Simulation summary

* monoclinic PdCo2HfSi4 (No. 6): r2SCAN meta-GGA DOS within ~0.2 eV of E_F 0.409 states/eV per atom
* cubic SRO: WC DOS within ~0.2 eV of E_F 0.565 states/eV per atom, spin polarization near E_F 7.24 %, largest local magnetic moment (spin contribution) 0.767 μB; vs observed: SrRuO3 (Pnma): ordered moment 1.4 μB (for Ru, at a low temperature, by neutron diffraction, on a powder)
* Rb2KAsF6 (Fm-3m), +2.25% shear strain between [001] and [110]: r2SCAN meta-GGA mean nearest-neighbour (NN) spacing 2.314 angstrom, distance from fluorine to the closest atom in its first coordination shell 2.047 angstrom, longest F–X distance (X = first-shell neighbor) 2.047 angstrom
* Sn2GeC (P-4m2): GGA-PBE cell volume per atom 22.5 Å^3/atom
* rhombohedral Nb2LiNaS6 (No. 155): MACE-MPA-0 (machine-learned potential) (remark: without LO-TO splitting) maximum zone-center phonon frequency (no LO-TO splitting) 394 cm⁻¹
* KMn2F7 (Cmmm): r2SCAN meta-GGA largest local magnetic moment (spin contribution) 3.760 μB
* tetragonal MoWO6 (No. 99), +2% biaxial strain parallel to (001): r2SCAN meta-GGA E_strain 14.66 meV per atom, mean in-plane normal stress in the tension-positive convention 8.598 GPa
* Pb3C2Ge (P3m1), +0.75% biaxial strain in the (0001) plane: GGA-PBE lattice strain perpendicular to the (0001) planes -0.467 %
* zinc blende SnGe: GGA-PBE electronic density of states at the Fermi level N(E_F) 0.053 states/eV per atom, G_Hill 28.82 GPa, VRH Young's modulus 70.60 GPa, elastic stiffness constant C11 70.76 GPa, elastic stiffness constant C12 28.74 GPa, elastic stiffness constant C44 35.63 GPa
* cubic TaRb2Cl6 (No. 225): PET-OMat-S (machine-learned potential) (remark: without LO-TO splitting) maximum zone-center phonon frequency (no LO-TO splitting) 326 cm⁻¹
* ReMoTe4, 2D sheet: GGA-PBE workfunction 4.38 eV
* tetragonal ScBSe3 (No. 119): PET-MAD-S 1.6 (machine-learned potential) cell volume per atom 20.6 Å^3/atom
* rhombohedral VBGe2 (No. 160): DFT-LDA DOS within ~0.2 eV of E_F 0.938 states/eV per atom, Fermi velocity averaged over the Fermi surface 2.199 10⁵ m/s, spin polarization near E_F 15.13 %, largest local magnetic moment (spin contribution) 2.039 μB
* orthorhombic TiHf3N2 (No. 38): TPSS DOS within ~0.2 eV of E_F 0.429 states/eV per atom
* trigonal NiTa4S8 (No. 164): DFT-LDA (remark: doubtful: it includes the strain energy of another functional's geometry) ΔE_f -1.17 eV atom⁻¹
* orthorhombic MoSi (No. 65): revPBE DOS within ~0.2 eV of E_F 0.759 states/eV per atom